{"compound": "rutile O₂Sn", "space_group": "P4₂/mnm, #136", "method": "r2SCAN", "G_Hill [GPa]": 98.13, "VRH-averaged elastic modulus E [GPa]": 254.3, "elastic tensor component C11 [GPa]": 254.0, "elastic tensor component C12 [GPa]": 174.9, "elastic tensor component C13 [GPa]": 152.0, "experiment": "shear modulus = 98 GPa (polycrystal, ultrasonic), Young's modulus = 230 GPa (typical, dense ceramic), C11 = 261.7 GPa (single crystal), C12 = 177.2 GPa (cassiterite (rutile structure), 298 K), C13 = 156 GPa (single crystal, ultrasonic pulse superposition)"}
{"compound": "AlAs₆Ga₃In₂", "space_group": "P3m1, #156", "method": "SevenNet-0 (machine-learned potential)", "G_Hill [GPa]": 20.64, "VRH-averaged elastic modulus E [GPa]": 54.49, "elastic tensor component C11 [GPa]": 82.10, "elastic tensor component C12 [GPa]": 38.41, "elastic tensor component C13 [GPa]": 30.33, "elastic tensor component C33 [GPa]": 92.20}
{"compound": "C₅Si₄V", "space_group": "R3m, #160", "method": "PET-OMat-S (machine-learned potential)", "G_Hill [GPa]": 127.0, "VRH-averaged elastic modulus E [GPa]": 315.1, "elastic tensor component C11 [GPa]": 419.4, "elastic tensor component C12 [GPa]": 107.6, "elastic tensor component C13 [GPa]": 80.16, "elastic tensor component C33 [GPa]": 450.4}
{"compound": "Sn3SSeTe", "space_group": "P3m1", "method": "PBEsol", "G_Hill [GPa]": 31.59, "VRH-averaged elastic modulus E [GPa]": 79.35, "elastic tensor component C11 [GPa]": 95.67, "elastic tensor component C12 [GPa]": 28.18, "elastic tensor component C13 [GPa]": 41.44, "elastic tensor component C33 [GPa]": 74.88}
{"compound": "ordered Ga₀.₅Al₀.₅As", "space_group": "P3m1, #156", "method": "GFN1-xTB (tight binding)", "G_Hill [GPa]": 29.42, "VRH-averaged elastic modulus E [GPa]": 76.10, "elastic tensor component C11 [GPa]": 104.6, "elastic tensor component C12 [GPa]": 46.39, "elastic tensor component C13 [GPa]": 31.64, "elastic tensor component C33 [GPa]": 124.1}
{"compound": "O₄SiTi", "space_group": "C222₁, #20", "method": "SevenNet-0 (machine-learned potential)", "G_Hill [GPa]": 22.09, "VRH-averaged elastic modulus E [GPa]": 44.25, "ν_VRH": 0.002, "polycrystalline longitudinal sound velocity [km s⁻¹]": 4.717, "vt (polycrystal) [km s⁻¹]": 3.333, "Debye temperature (elastic) [K]": 399.9}
{"compound": "Co₂FeNi", "space_group": "P4mm, #99", "method": "SevenNet-0 (machine-learned potential)", "G_Hill [GPa]": 68.26, "VRH-averaged elastic modulus E [GPa]": 181.1, "elastic tensor component C11 [GPa]": 263.8, "elastic tensor component C12 [GPa]": 78.74, "elastic tensor component C13 [GPa]": 160.9, "elastic tensor component C33 [GPa]": 267.6}
{"compound": "InSbSe3", "space_group": "R3m", "method": "MACE-MPA-0+D3(BJ) (machine-learned potential)", "G_Hill [GPa]": 13.98, "VRH-averaged elastic modulus E [GPa]": 37.37, "elastic tensor component C11 [GPa]": 69.81, "elastic tensor component C12 [GPa]": 41.98, "elastic tensor component C13 [GPa]": 21.58, "elastic tensor component C33 [GPa]": 48.42}
{"compound": "CoF₆Sn", "space_group": "Fm3̄m, #225", "method": "PET-OMat-S (machine-learned potential)", "G_Hill [GPa]": 32.29, "VRH-averaged elastic modulus E [GPa]": 84.96, "elastic tensor component C11 [GPa]": 177.7, "elastic tensor component C12 [GPa]": 26.18, "elastic tensor component C44 [GPa]": 16.69, "ν_VRH": 0.315}
{"compound": "Cu2ZnPbS4", "space_group": "Pmn21", "method": "PET-OMat-S (machine-learned potential)", "G_Hill [GPa]": 22.68, "VRH-averaged elastic modulus E [GPa]": 60.76}
{"compound": "ordered ZnS₀.₅Se₀.₅", "space_group": "P3m1, #156", "method": "MACE-MPA-0 (machine-learned potential)", "G_Hill [GPa]": 28.90, "VRH-averaged elastic modulus E [GPa]": 75.15, "elastic tensor component C11 [GPa]": 102.2, "elastic tensor component C12 [GPa]": 48.22, "elastic tensor component C13 [GPa]": 35.01, "elastic tensor component C33 [GPa]": 123.7}
{"compound": "ordered CdS₀.₇₅Se₀.₂₅", "space_group": "P3m1, #156", "method": "r2SCAN", "G_Hill [GPa]": 16.31, "VRH-averaged elastic modulus E [GPa]": 44.71, "elastic tensor component C11 [GPa]": 80.86, "elastic tensor component C12 [GPa]": 49.40, "elastic tensor component C13 [GPa]": 42.49}
{"compound": "Ta5VC6", "space_group": "P-3m1", "method": "PET-MAD-S 1.6 (machine-learned potential)", "G_Hill [GPa]": 152.0, "VRH-averaged elastic modulus E [GPa]": 379.3, "elastic tensor component C11 [GPa]": 444.5, "elastic tensor component C12 [GPa]": 131.6, "elastic tensor component C13 [GPa]": 178.2, "elastic tensor component C33 [GPa]": 386.6}
{"compound": "Co₅Cu₃Fe₂", "space_group": "P3m1, #156", "method": "SevenNet-0 (machine-learned potential)", "G_Hill [GPa]": 40.58, "VRH-averaged elastic modulus E [GPa]": 109.0, "elastic tensor component C11 [GPa]": 178.7, "elastic tensor component C12 [GPa]": 99.52, "elastic tensor component C13 [GPa]": 65.77, "elastic tensor component C33 [GPa]": 225.2}
{"compound": "CuH₃Sr", "space_group": "Pm3̄m, #221", "method": "PET-OMat-S (machine-learned potential)", "G_Hill [GPa]": 40.83, "VRH-averaged elastic modulus E [GPa]": 101.5, "elastic tensor component C11 [GPa]": 107.9, "elastic tensor component C12 [GPa]": 44.83, "elastic tensor component C44 [GPa]": 48.56, "ν_VRH": 0.243}
{"compound": "Co₂MgO₃", "space_group": "P3m1, #156", "method": "CHGNet 0.3.0 (machine-learned potential)", "remark": "not the ground state", "G_Hill [GPa]": 21.68, "VRH-averaged elastic modulus E [GPa]": 60.53, "elastic tensor component C11 [GPa]": 137.6, "elastic tensor component C12 [GPa]": 83.10, "elastic tensor component C13 [GPa]": 69.96, "elastic tensor component C33 [GPa]": 150.1}